Calculated properties

O3 Rb2 Sn2 [R-3m] by DFT (PBEsol) -> volume per atom 22.9 Å^3/atom [experimental value: volume = 23.07 Å³/atom (diffraction)]
Ni2 Pt1 Si1 [Pmc21], lattice parameters set to Ni2GeSi values by DFT (r2SCAN) -> theoretical VBM–CBM gap 0.00 eV
N2 Pb1 Si1 Ti4 [P2/m] by DFT (r2SCAN) -> volume per atom 13.9 Å^3/atom
Pb3 S2 Sn3 Te4 [Pm] by DFT (r2SCAN) -> volume per atom 31.5 Å^3/atom
3C-aluminum nitride, at p = 12 GPa by DFT (r2SCAN) -> volume per atom 9.9 Å^3/atom [experimental value: AlN (P63mc) at ambient pressure: volume = 10.43 Å³/atom (diffraction)]
MgInCoCl6 [P312] by DFT (r2SCAN) -> volumetric mass density 3.034 g/cm^3, average nearest-neighbor distance 2.384 Å, lattice parameter a 6.196 Å, c 6.763 Å, mean bond length between the Co site and its 6 nearest neighbours 2.272 Å
Fe1 Hf1 Sb1 [P63mc] by r2SCAN+SOC -> magnetic moment 0.42 μ_B/atom
O5 Ti1 W1 [Amm2], biaxial ε_∥ = -3%, (010) plane by DFT (PBEsol) -> mean density of states in a window of roughly ±0.2 eV centred on E_F 0.093 states/eV per atom, strain energy 37.19 meV atom⁻¹, mean biaxial stress (tension positive) -15.64 GPa
C4H10F4GeS2 [P21/c], at p = 6 GPa by rVV10 (remark: without LO-TO splitting) -> ω_max(Γ) 3140 1/cm
Rh2CoIn [I4/mmm] by AM05 -> mean density of states in a window of roughly ±0.2 eV centred on E_F 1.450 states/eV per atom, average electron speed at the Fermi level 2.203 10⁵ m/s, spin polarisation in the vicinity of the Fermi level -56.87 %, maximum local spin moment 1.864 μ_B
Fe5 In2 Si1 [Fmmm] by PET-OMat-S (machine-learned potential) (remark: not the ground state) -> volume per atom 13.8 Å^3/atom
Cl1 Cs3 O4 S1 [P-43m] by r2SCAN+rVV10 (remark: doubtful) -> hole effective mass (harmonic mean over directions) 5.018 m_0
Co2 Mn1 Ta1 [P4/mmm], parallel magnetic moments by DFT-LDA -> magnetic moment 0.40 μ_B/atom
Al5 As5 In1 N1 [Pmm2] by DFT (PBEsol) (remark: doubtful) -> static dielectric constant ε_0 14.6
C6H14N2 [P21/c], +0.75% biaxial strain in the (001) plane by DD-PBE0 -> theoretical VBM–CBM gap 7.84 eV
MgSc2GeO6 [R3] by hybrid DFT (HSE06) (remark: doubtful) -> hole effective mass (harmonic mean over directions) 2.242 m_0